{"formula": "Ba3CaBe4(CN2)2N4", "sg": "P4/nbm", "case": "site: Ba2", "xc": "an estimate of Ce³⁺'s light (PBEsol ΔSCF and a learned potential's force constants)", "predicted Stokes shift ΔS of the Ce³⁺ activator [eV]": 0.33, "estimated FWHM of each of the two Ce³⁺ emission bands at 300 K [meV]": 234}
{"formula": "Sr2BeSi", "sg": "P63/mmc", "xc": "r2SCAN+rVV10", "shear modulus of elasticity [GPa]": 17, "tensile modulus [GPa]": 43}
{"formula": "Li₃InGa₂O₆", "sg": "C2/m, no. 12", "xc": "r2SCAN+rVV10", "atomic volume [Å^3/atom]": 9.4}
{"formula": "Mg₂ZnO₃", "sg": "C2/m, no. 12", "xc": "r2SCAN", "ρ_calc [g cm⁻³]": 4.75, "formation energy with respect to competing phases [meV per atom]": 32, "cohesive energy of the solid [eV atom⁻¹]": 4.73}
{"formula": "BaHf₂N₃(0001) surface", "sg": "P6₃/mmc, no. 194", "xc": "r2SCAN", "surface energy [J m-2]": 0.54}
{"formula": "HfZr₂(213̄0) surface", "sg": "P6/mmm, no. 191", "xc": "r2SCAN", "surface energy [J m-2]": 2.07}
{"formula": "YO(O2)", "sg": "C2/m", "xc": "r2SCAN+rVV10", "magnetic moment per atom [μB per atom]": 0.00}
{"formula": "ZnAl4", "sg": "R-3m", "xc": "r2SCAN", "E_form [eV atom⁻¹]": 0.01}
{"formula": "Be₃TeSe₂", "sg": "Imm2, no. 44", "xc": "r2SCAN+rVV10", "ρ_calc [g cm⁻³]": 4.61, "formation energy with respect to competing phases [meV per atom]": 29, "cohesive energy of the solid [eV atom⁻¹]": 4.01}
{"formula": "Cs₃Ti₈O₈N₄", "sg": "P3̄m1, no. 164", "xc": "r2SCAN", "ρ_calc [g cm⁻³]": 5.34, "formation energy with respect to competing phases [meV per atom]": 68, "cohesive energy of the solid [eV atom⁻¹]": 5.99, "total DOS at the Fermi energy [per eV per atom]": 0.31}
{"formula": "germanium disulphide", "sg": "P3̄c1, no. 165", "xc": "vdW-DF-cx", "atomic volume [Å^3/atom]": 20.7, "expt.": "GeS2 (I-42d): volume 22.88 Å³/atom (diffraction)"}
{"formula": "Nb₂Fe₂CoSi", "sg": "Cmcm, no. 63", "xc": "r2SCAN", "E_form [eV atom⁻¹]": -0.36}